Simulation summary

Calculations on Co2Si (space group P63/mmc) with PET-OMat-S (machine-learned potential) yield a volume per atom of 10.7 A^3/atom. Experiment gives Co2Si (Pnma) a volume of 10.89 Å³/atom (diffraction). Calculations on AgTaI6 (space group #12) with HSE06+D3 yield a volume per atom of 38.9 A^3/atom. With DFT (PBEsol), we obtain for 4H-Ge (space group P63/mmc) a K0 of 66 GPa. Measurements on Ge (diamond, Fd-3m) find a bulk modulus of 75.2 GPa (300 K). With rev-vdW-DF2, we obtain for AuS2Cl (space group #20) (-0.5% uniaxial strain parallel to [100]) an electron effective mass m* of 0.42 m_e.